Simulation summary

MnP2 (space group Pnnm) | DFT (PBE) | cell volume per atom: 13.4 Å³ per atom
AgCdVO$_4$ (space group Cmcm) | DFT (r2SCAN) | cell volume per atom: 13.5 Å³ per atom [measured: AgCdVO4 (Pnma): volume = 13.29 Å³/atom (diffraction)]
CuAgC$_6$I$_2$ (space group R3m) | r2SCAN+rVV10 | cell volume per atom: 17.5 Å³ per atom
LiYZr2O6 (space group Pmc21) | DFT (r2SCAN) | cell volume per atom: 12.3 Å³ per atom
DyNiGe$_3$ (space group Cmmm) | DFT (r2SCAN) | cell volume per atom: 17.7 Å³ per atom
Na2CdSnS4 (space group I-4) | DFT (r2SCAN) | cell volume per atom: 26.7 Å³ per atom
AgCrF$_6$ (space group P-1) | r2SCAN+U | cell volume per atom: 12.9 Å³ per atom
LiCaFeF$_6$ (space group P312) | DFT (r2SCAN) | cell volume per atom: 12.3 Å³ per atom
Zr$_5$PbBi$_2$ (space group Ama2) | DFT (r2SCAN) | cell volume per atom: 23.7 Å³ per atom
V$_6$NiSb (space group Pm-3) | DFT (r2SCAN) | cell volume per atom: 13.8 Å³ per atom
Ag$_3$Mn$_2$F$_7$ (space group I4/mmm) | r2SCAN+U | cell volume per atom: 14.3 Å³ per atom
LuPdGa$_2$ (space group Cmcm) | DFT (r2SCAN) | cell volume per atom: 17.6 Å³ per atom